Th3P4-type Zr3N4: theory against experiment

### Bulk modulus
| source | value | notes |
|---|---|---|
| measured | 217 GPa | give or take 20, corrected for porosity, by picosecond laser ultrasonics, on a porous, oxygen-bearing polycrystal |
| GGA-PBEsol | 245.5 GPa | calculated |
| r2SCAN meta-GGA | 194 GPa | calculated |
| the RPA on the bulk modulus (on r2SCAN's orbitals) | 233 GPa | calculated |
| GGA-PBE | 190 GPa | calculated |

### Volume
| source | value | notes |
|---|---|---|
| measured | 10.94 Å³/atom | diffraction |
| HSE06+D3 | 10.55 Å³/atom | calculated |
| revPBE+D3 | 10.73 Å³/atom | calculated |
| GGA-PBEsol | 10.76 Å³/atom | calculated |
| GAM | 11.59 Å³/atom | calculated |
| PBE0 | 10.94 Å³/atom | calculated |
| HSE06 hybrid DFT | 10.92 Å³/atom | calculated |
| GGA-PBE | 11.15 Å³/atom | calculated |
| Hartree-Fock | 11.74 Å³/atom | calculated |
| DFT-LDA | 10.54 Å³/atom | calculated |
| r2SCAN meta-GGA | 11.11 Å³/atom | calculated |
| rev-vdW-DF2 | 10.97 Å³/atom | calculated |
| r2SCAN+D3 | 10.96 Å³/atom | calculated |
| optB88-vdW | 11.13 Å³/atom | calculated |
| SCAN | 11.06 Å³/atom | calculated |

### Density
| source | value | notes |
|---|---|---|
| measured | 7.15 g/cm³ | cubic (c-Zr3N4) |
| GGA-PBE | 7.02 g/cm³ | calculated |
| r2SCAN meta-GGA | 7.04 g/cm³ | calculated |
| GGA-PBEsol | 7.263 g/cm³ | calculated |
| HSE06 hybrid DFT | 7.16 g/cm³ | calculated |
| r2SCAN+rVV10 | 7.09 g/cm³ | calculated |

### Lattice constant a
| source | value | notes |
|---|---|---|
| measured | 6.74 Å | cubic (c-Zr3N4) |
| r2SCANh | 6.764 Å | calculated |
| vdW-DF2 | 6.978 Å | calculated |
| PBE0 | 6.742 Å | calculated |
| GGA-PBEsol | 6.704 Å | calculated |
| rVV10 | 6.847 Å | calculated |
| DFT-LDA | 6.657 Å | calculated |
| HSE06 hybrid DFT | 6.737 Å | calculated |
| r2SCAN-L | 6.775 Å | calculated |
| r2SCAN meta-GGA | 6.776 Å | calculated |
| GGA-PBE | 6.782 Å | calculated |
| HSE06+D3 | 6.66 Å | calculated |
| BEEF-vdW | 6.804 Å | calculated |
| RPBE | 6.836 Å | calculated |
| revTPSS | 6.747 Å | calculated |

### Band gap
| source | value | notes |
|---|---|---|
| measured | 1.6 eV | cubic Th3P4 type, direct; spectroscopy combined with theory, soft X-ray spectroscopy |
| vdW-DF-cx | 0.77 eV | calculated |
| QSGW with the vertex, on the r2SCAN structure | 1.85 eV | calculated |
| HSE06 hybrid DFT | 1.56 eV | calculated |
| mBJ | 1.20 eV | calculated |
| r2SCAN meta-GGA | 1.01 eV | calculated |
| HSEsol | 1.54 eV | calculated |
| GGA-PBEsol | 0.75 eV | calculated |
| GGA-PBE | 0.70 eV | calculated |
| DD-RSH-CAM | 1.54 eV | calculated |
| r2SCANh | 1.59 eV | calculated |
| optB88-vdW | 0.76 eV | calculated |
| HISS | 2.05 eV | calculated |
| evGW0, on the r2SCAN structure | 1.50 eV | calculated |
| DFT-LDA | 0.76 eV | calculated |